compound & symmetry & case & functional & remark & result & experiment \\
\hline
Hf$_8$C$_4$N$_3$ & C2/m & (001) surface plane & r²SCAN & - & γ$_{surf}$ 1.86 J/m^2 & - \\
GeSi$_2$O$_6$ & P2$_1$2$_1$2$_1$ & - & r²SCAN & without LO-TO splitting & ω$_{max}$(Γ) 1227 1/cm & - \\
ZrAt2 & P63/mmc & temperature: 300 & r2SCAN+D4 & - & largest principal value of the r2SCAN BTE lattice thermal conductivity tensor at 300 K 9.23 W/m-K; isotropic average of the lattice thermal conductivity tensor at 300 K without isotopic disorder (phonon Boltzmann equation, r2SCAN meta-GGA) 6.43 W/m-K; four-phonon contribution to the total scattering rate of heat-carrying phonons at 300 K (BTE, r2SCAN) 7.3 %; phonon mean-free-path at a normalised accumulated thermal conductivity of 0.5 at 300 K (Peierls–Boltzmann equation, r²SCAN) 66.8 nm; κ$_L$ along a at 300 K (BTE, r2SCAN) 9.23 W/m-K; phonon thermal conductivity along b at 300 K from r²SCAN Boltzmann transport calculations 9.23 W/m-K & - \\
Zn4Sb7AsO16 & Pm & - & r2SCAN+rVV10 & - & atomic volume 15.0 Å³ per atom & - \\
Bi-V & - & non-spin-polarized & r2SCAN+rVV10 & - & atomic volume 30.6 Å³ per atom & Bi (R-3m): volume = 35.07 Å³/atom (78 K, diffraction) \\
InAlO$_3$ & C2/m & - & HSE06 & - & calculated bandgap 4.31 eV & - \\
HfNb$_2$O$_7$ & C2/c & (31-1) surface plane & r²SCAN & - & γ$_{surf}$ 1.05 J/m^2 & - \\
Sn$_2$SbAs$_3$ & P-3m1 & (01-13) surface plane & r2SCAN+rVV10 & - & γ$_{surf}$ 0.51 J/m^2 & - \\
Cs$_4$KBaNi$_6$O$_{12}$ & P-1 & - & r2SCAN+U & - & energy above the convex hull of competing phases 42 meV per atom & - \\
Ga$_6$Al$_4$O$_{15}$ & C2/m & - & r²SCAN & - & total magnetic moment per atom 0.00 μB per atom & - \\
PtGeS & Pca2$_1$ & temperature: 300 & Boltzmann equation in r2SCAN+rVV10 & - & average κ$_{lat}$ (r2SCAN+vdW, 300 K) 25.7 W/m-K; 300 K lattice thermal conductivity (LTC) in the lowest-κ direction from r2SCAN Boltzmann transport calculations 21.96 W/m-K; κ$_{ph}$ anisotropy ratio (max/min, 300 K, r2SCAN-BTE) 1.32; average frequency-normalised phonon linewidth at 300 K (Boltzmann transport, r2SCAN) 0.26 %; relative coherence contribution to the lattice thermal conductivity at 300 K (BTE, r2SCAN) 0.19 % & - \\
PaNb$_3$O$_{10}$ & P6/mmm & - & TASK & - & calculated difference between the minimum direct gap and the fundamental gap with the TASK functional 0.06 eV & - \\
BeAlPTe & R3m & - & HSE06 & - & calculated minimum direct energy gap 2.76 eV; volumetric mass density 3.78 g/cm^3 & - \\
Lu2AsTe & R-3m & - & r2SCAN+rVV10 & - & volumetric mass density 9.28 g/cm^3; energy above the convex hull of competing phases 26 meV per atom; cohesive energy (E$_{coh}$) 5.27 eV atom⁻¹; electronic density of states at the Fermi level N(E$_F$) 0.34 per eV per atom & - \\
Ge3NbN5 & P-3m1 & (0001) surface & r²SCAN & - & work function Φ 5.46 eV & - \\
LiMg4Pd4GeSb3 & R3m & - & r2SCAN+rVV10 & - & total magnetic moment per atom 0.00 μB per atom & - \\
NbZn$_2$Al & P4/mmm & - & r²SCAN & - & K$_0$ 137 GPa & - \\
Sc$_2$NbVIr$_4$Sb$_4$ & I-4 & - & r²SCAN & - & modulus of rigidity 71 GPa; Young's modulus 186 GPa & - \\
MgWO$_4$ & P-1 & - & DD-r2SCANH with spin-orbit coupling & - & DD-r2SCANH minimum direct gap minus fundamental gap 0.15 eV & - \\
ScTiV$_2$ & Fm-3m & - & GGA-PBEsol & - & maximum atomic magnetic moment μ$_{max}$ 1.98 μB; magnetic polarization J 0.00 T; magnitude of the spin polarisation P at the Fermi energy 0.00 %; energy of the lowest non-ferromagnetic order relative to the ferromagnetic state -228 meV per magnetic atom & - \\
MgAl$_2$SnSb$_4$ & I-4 & - & HSE06 & - & calculated minimum direct energy gap 0.98 eV & - \\
(SF$_3$)(BF$_4$) & P31c & - & r2SCAN+rVV10 & - & total magnetic moment per atom 0.00 μB per atom & - \\
Mg$_2$Ni$_9$Ge$_7$ & P-3m1 & - & r²SCAN & - & resistivity ρ at 300 K 24.5 μΩ cm & - \\
Cd$_4$AsI$_5$ & P3m1 & - & r2SCAN+rVV10 & - & K$_0$ 22 GPa & - \\